Calculated properties

MgMn2Se3 in Cmcm | PET-OMat-S (machine-learned potential) | V/N: 20.5 Å3/atom
WReS4 in P-6m2 | rev-vdW-DF2 | average DOS within approximately ±0.2 eV of the Fermi level: 0.575 states/eV per atom | spin polarisation of the electronic states near the Fermi level: 12.04 % | max. atomic spin moment m_s: 0.313 μB
GeSiO4 in Cmmm | RPBE+U | theoretical direct gap E_g,dir: 2.520 eV
Sn4SeS3 in Pm-3m, on the lattice of Pb4SeS3 | r²SCAN | theoretical band gap E_g: 0.00 eV; vs experimental value: SnS0.75Se0.25 (alloy, orthorhombic, Pnma): smallest direct gap = 1.2 eV (film, UV-Vis transmission)
MgSiN2 in R3m | PET-OMat-S (machine-learned potential) | V/N: 11.1 Å3/atom
RbKHgO2 in I4mm, +2.4% uniaxial strain along [001] | GGA-PBE | ΔE vs. the undeformed cell: 2.252 meV/atom | uniaxial stress σ (positive in tension): 1.199 GPa
MgSnAs2 in P3m1 | PET-OMAD-S (machine-learned potential) | lowest zone-center optical phonon frequency (negative if imaginary): 46.26 1/cm
BaZrFe4P4 in C2/m, +1.6% biaxial strain in the (100) plane, other dimensions held | GGA-PBE | average DOS within approximately ±0.2 eV of the Fermi level: 0.639 states/eV per atom | ⟨σ_∥⟩ (tension positive): 5.633 GPa
Ba2HgB2O6 in R-3m, at 8 GPa | GGA-PBE | unit-cell edge length a: 5.434 angstrom | lattice constant c: 17.14 angstrom | density ρ: 6.741 g cm⁻³ | average distance from each atom to its closest neighbor: 1.717 angstrom | shortest O nearest-neighbour distance: 1.382 angstrom | maximum first-shell bond length around oxygen: 1.382 angstrom
SnSi11 in Cm, at 2 GPa | r²SCAN | V/N: 22.4 Å3/atom
CeNiSn in P63/mmc | MACE-MPA-0 (machine-learned potential) | V/N: 21.8 Å3/atom; vs experimental value: CeNiSn (Pnma): volume = 21.77 Å³/atom (diffraction)
Nb3Mo3AgAl in Pmm2, +2.4% uniaxial strain along [010], other dimensions held | r²SCAN | average DOS within approximately ±0.2 eV of the Fermi level: 1.033 states/eV per atom | ΔE vs. the undeformed cell: 9.031 meV/atom | uniaxial stress σ (positive in tension): 7.493 GPa
MgIn3 in Pm-3m, on the lattice of NaIn3 | GGA-PBEsol (remark: doubtful) | ⟨v_F⟩: 12.61 10⁵ m/s
Cu5Cl3Br2 in Immm | GFN1-xTB (tight binding) | V/N: 18.0 Å3/atom
2H-ZnSe | HSE06@PBE | theoretical band gap E_g: 2.41 eV; vs experimental value: band gap = 2.83 eV (wurtzite, 300 K, direct)
Nb2S5 in Pbam | LDA (remark: doubtful: the gap is so narrow that the bands may be inverted) | reciprocal of the direction-averaged inverse hole effective mass: 0.592 m₀
L12 FeNi3 in Pm-3m | SCAN | average DOS within approximately ±0.2 eV of the Fermi level: 0.583 states/eV per atom | spin polarisation of the electronic states near the Fermi level: -56.64 % | max. atomic spin moment m_s: 3.200 μB; vs experimental value: ordered moment = 3.1 μB (single crystal, for Fe, 300 K, atomically ordered, neutron scattering)
SnCuO2 in P4mm | revPBE+D3 (remark: doubtful: it includes the strain energy of another functional's geometry) | formation energy: -0.70 eV/atom
LiRuIn2 in Fm-3m | GGA-PBEsol (remark: without LO-TO splitting) | highest-frequency Γ mode without LO–TO splitting: 346 1/cm
Al2AsSb in R3m | LDA | V/N: 25.7 Å3/atom
Li2YBiS4 in C2/m | revPBE | reciprocal of the direction-averaged inverse hole effective mass: 0.840 m₀ | G_H: 25.84 GPa | Young's modulus E in the Hill approximation: 64.32 GPa | isotropic Poisson ratio (VRH): 0.244 | polycrystalline longitudinal sound velocity: 4.282 km/s
PrOCl in P4/nmm, +3% biaxial strain in the (001) plane, other dimensions held | LDA | total magnetic moment per atom: 0.67 μB/atom
MgZnSe2 in R3m, +0.5% uniaxial strain along [11-20] | GGA-PBEsol | ΔE vs. the undeformed cell: 0.108 meV/atom | uniaxial stress σ (positive in tension): 0.286 GPa
BaCuCoAs2 in I-4m2, -1% biaxial strain in the (001) plane | GGA-PBE | V/N: 20.7 Å3/atom
ZrGeO4 in I-4m2 | LDA | electron effective mass: 0.60 m₀
NiCu4 in C2/m, +3% biaxial strain in the (001) plane | GGA-PBE | theoretical band gap E_g: 0.00 eV; vs experimental value: unstrained Cu0.8Ni0.2 (alloy): band gap = 0 eV (metallic, no gap)
CuAu-ordered InGaSb2 | r²SCAN (remark: doubtful: it includes the strain energy of another functional's geometry) | relative energy vs. the Cm polymorph: -236.1 meV/atom
BaSnS2 in R-3m, on the lattice of PbSnS2 | GGA-PBE | stiffness matrix element C33: 96.60 GPa | stiffness matrix element C44: 55.74 GPa | isotropic Poisson ratio (VRH): 0.330 | polycrystalline longitudinal sound velocity: 4.734 km/s | transverse sound velocity v_t of the polycrystalline aggregate: 2.387 km/s | Θ_D (elastic): 267.5 K; vs experimental value: unstrained BaSnS2 (monoclinic, P21/c): Debye temperature = 198 K (powder, calorimetric, heat capacity)
TiMoS2Se2 in P-6m2 | GFN1-xTB (tight binding) | average DOS within approximately ±0.2 eV of the Fermi level: 0.529 states/eV per atom
Pb2BiTaO6 in Amm2, -1.5% biaxial strain in the (100) plane | PET-OMat-S (machine-learned potential) | V/N: 17.5 Å3/atom
Ta2WMo3C6 in Cm, +4.5% uniaxial strain along [001] | GGA-PBEsol | average DOS within approximately ±0.4 eV of the Fermi level: 0.446 states/eV per atom
MoOS in P4/nmm | LDA (VWN) | average DOS within approximately ±0.2 eV of the Fermi level: 0.567 states/eV per atom